1. benavidesite (Pb4MnSb6S14): r2SCAN meta-GGA gap slope with pressure -109 meV/GPa, calculated gap slope with log volume 3.05 eV, calculated least direct gap slope with log volume 3.06 eV, log moment slope with log volume 0.09, hydrostatic bulk modulus 28.1 GPa
2. La1 Mo2 O6 (P2_1): r²SCAN+U gap slope with pressure -9.5 meV/GPa, calculated gap slope with log volume 1.18 eV, calculated least direct gap slope with log volume 0.89 eV, log moment slope with log volume 0.22, hydrostatic bulk modulus 124 GPa
3. CuAlZrS4 (Imma): r2SCAN meta-GGA gap slope with pressure -26.2 meV/GPa, calculated gap slope with log volume 2.35 eV, calculated least direct gap slope with log volume 2.35 eV, hydrostatic bulk modulus 89.7 GPa
4. B2 Ba1 O6 Zr1 (R-3): r2SCAN meta-GGA gap slope with pressure 11.8 meV/GPa, calculated gap slope with log volume -1.00 eV, calculated least direct gap slope with log volume -1.00 eV, hydrostatic bulk modulus 84.7 GPa
5. Ba2 Bi2 O1 Zn2 (P6_3/mmc): r²SCAN+rVV10 gap slope with pressure 63.4 meV/GPa, calculated gap slope with log volume -2.97 eV, calculated least direct gap slope with log volume -2.97 eV, hydrostatic bulk modulus 46.9 GPa
6. Cs2ZrTe3 (Cmcm): r²SCAN+rVV10 gap slope with pressure -124 meV/GPa, calculated gap slope with log volume 2.02 eV, calculated least direct gap slope with log volume 2.02 eV, hydrostatic bulk modulus 16.4 GPa
7. Ba1 Bi2 K2 Pb1 (Pmc2_1): r²SCAN+rVV10 gap slope with pressure -6.8 meV/GPa, calculated gap slope with log volume 0.15 eV, calculated least direct gap slope with log volume -0.55 eV, hydrostatic bulk modulus 21.6 GPa
8. Br6 Mn1 Rb4 (R-3c): r²SCAN+U+rVV10 gap slope with pressure 109 meV/GPa, calculated gap slope with log volume -1.87 eV, calculated least direct gap slope with log volume -2.25 eV, log moment slope with log volume 0.00, hydrostatic bulk modulus 17.1 GPa
9. InGa3N4 (P3m1): r2SCAN meta-GGA gap slope with pressure 20.2 meV/GPa, calculated gap slope with log volume -3.56 eV, calculated least direct gap slope with log volume -3.56 eV, hydrostatic bulk modulus 176 GPa
10. Cs1 Li1 Mg1 S2 (I-4m2): r²SCAN+rVV10 gap slope with pressure -30.3 meV/GPa, calculated gap slope with log volume 0.92 eV, calculated least direct gap slope with log volume 0.49 eV, hydrostatic bulk modulus 30.4 GPa
11. ordered Ga0.5Al0.5N (I-42d): r2SCAN meta-GGA gap slope with pressure 38.2 meV/GPa, calculated gap slope with log volume -7.79 eV, calculated least direct gap slope with log volume -7.79 eV, hydrostatic bulk modulus 204 GPa; vs expt.: Ga0.5Al0.5N (alloy, P63mc): pressure slope of the gap 40 meV/GPa
12. thortveitite-type Sc2Ge2O7: r2SCAN meta-GGA gap slope with pressure 36.0 meV/GPa, calculated gap slope with log volume -5.48 eV, calculated least direct gap slope with log volume -6.24 eV, hydrostatic bulk modulus 152 GPa
13. Na3OsH7 (P42/mnm): r2SCAN meta-GGA gap slope with pressure 41.3 meV/GPa, calculated gap slope with log volume -1.30 eV, calculated least direct gap slope with log volume -1.30 eV, hydrostatic bulk modulus 31.5 GPa
14. C13H17BrO3 (P2_1): r²SCAN+rVV10 gap slope with pressure 88.2 meV/GPa, calculated gap slope with log volume -0.77 eV, calculated least direct gap slope with log volume 0.80 eV, hydrostatic bulk modulus 8.8 GPa
15. Ag1 Mg2 Nb2 O8 (P-1): r2SCAN meta-GGA gap slope with pressure 7.5 meV/GPa, calculated gap slope with log volume -0.87 eV, calculated least direct gap slope with log volume -0.82 eV, log moment slope with log volume 0.12, hydrostatic bulk modulus 116 GPa
16. Bi1 Cd1 Cl1 O2 (P2_1/m): r²SCAN+rVV10 gap slope with pressure 45.4 meV/GPa, calculated gap slope with log volume -2.36 eV, calculated least direct gap slope with log volume -1.56 eV, hydrostatic bulk modulus 52.0 GPa
17. B1 Se2 (P2_1/c): r²SCAN+rVV10 gap slope with pressure -76.1 meV/GPa, calculated gap slope with log volume 1.02 eV, calculated least direct gap slope with log volume 0.85 eV, hydrostatic bulk modulus 13.4 GPa
18. ordered Sr0.25Ca0.75S (P4/mmm): r2SCAN meta-GGA gap slope with pressure -37.8 meV/GPa, calculated gap slope with log volume 2.21 eV, calculated least direct gap slope with log volume 2.21 eV, hydrostatic bulk modulus 58.5 GPa
19. Ca6N3IBr2 (P-3m1): r2SCAN meta-GGA gap slope with pressure -29.6 meV/GPa, calculated gap slope with log volume 1.73 eV, calculated least direct gap slope with log volume 1.56 eV, hydrostatic bulk modulus 58.6 GPa
20. LiTiSi2O6 clinopyroxene (C2/c): r²SCAN+U gap slope with pressure -20.4 meV/GPa, calculated gap slope with log volume 2.45 eV, calculated least direct gap slope with log volume 2.58 eV, log moment slope with log volume 0.09, hydrostatic bulk modulus 120 GPa
21. Ru2Ge3 (Pbcn): r2SCAN meta-GGA gap slope with pressure 1.9 meV/GPa, calculated gap slope with log volume -0.35 eV, calculated least direct gap slope with log volume -0.35 eV, hydrostatic bulk modulus 185 GPa
22. As4 Cd1 Ga2 Sn1 (I-42m): r²SCAN+rVV10 gap slope with pressure 85.2 meV/GPa, calculated gap slope with log volume -5.57 eV, calculated least direct gap slope with log volume -5.57 eV, hydrostatic bulk modulus 65.4 GPa
23. AgCu(BF4)2 (P-3m1): r2SCAN meta-GGA gap slope with pressure 29.9 meV/GPa, calculated gap slope with log volume -1.24 eV, calculated least direct gap slope with log volume -1.26 eV, hydrostatic bulk modulus 41.4 GPa
24. calcite-type MgCO3: r2SCAN meta-GGA gap slope with pressure 13.4 meV/GPa, calculated gap slope with log volume -1.52 eV, calculated least direct gap slope with log volume -0.07 eV, hydrostatic bulk modulus 113 GPa; vs expt.: bulk modulus 114 GPa (Voigt-Reuss-Hill average of ultrasonic constants)
25. Ba2 O6 Pd1 Pt1 (P-3m1): r2SCAN meta-GGA gap slope with pressure 1.6 meV/GPa, calculated gap slope with log volume -0.14 eV, calculated least direct gap slope with log volume -0.40 eV, hydrostatic bulk modulus 83.7 GPa
26. MgFe2F6 (Pnnm): r²SCAN+U gap slope with pressure 9.7 meV/GPa, calculated gap slope with log volume -0.56 eV, calculated least direct gap slope with log volume -0.52 eV, log moment slope with log volume 0.02, hydrostatic bulk modulus 57.5 GPa
27. Ba5 Ho8 Mn4 O21 (I4/m): r²SCAN+U (remark: 4f levels left out; 4f moments left out) gap slope with pressure -29.5 meV/GPa, calculated gap slope with log volume 3.77 eV, calculated least direct gap slope with log volume 3.79 eV, log moment slope with log volume 0.05, hydrostatic bulk modulus 127 GPa
28. C2 Ce5 Cl9 (P-1): r²SCAN+U gap slope with pressure -5.0 meV/GPa, calculated gap slope with log volume 0.19 eV, calculated least direct gap slope with log volume -0.11 eV, hydrostatic bulk modulus 37.0 GPa
29. Be1 Cd1 Ge2 P4 (I-4): r2SCAN meta-GGA gap slope with pressure 22.6 meV/GPa, calculated gap slope with log volume -1.84 eV, hydrostatic bulk modulus 81.5 GPa
30. Ag2 In2 S6 Si1 (Cc): r2SCAN meta-GGA gap slope with pressure -12.6 meV/GPa, calculated gap slope with log volume 0.48 eV, calculated least direct gap slope with log volume 0.48 eV, hydrostatic bulk modulus 38.0 GPa
31. Ba6 Na2 Nb2 O17 P2 (P-3m1): r2SCAN meta-GGA gap slope with pressure 17.0 meV/GPa, calculated gap slope with log volume -1.52 eV, calculated least direct gap slope with log volume -1.52 eV, hydrostatic bulk modulus 89.1 GPa
32. Cu1 Pd1 S3 Sb1 (P2_12_12_1): r2SCAN meta-GGA gap slope with pressure -24.4 meV/GPa, calculated gap slope with log volume 1.28 eV, calculated least direct gap slope with log volume 1.24 eV, hydrostatic bulk modulus 52.5 GPa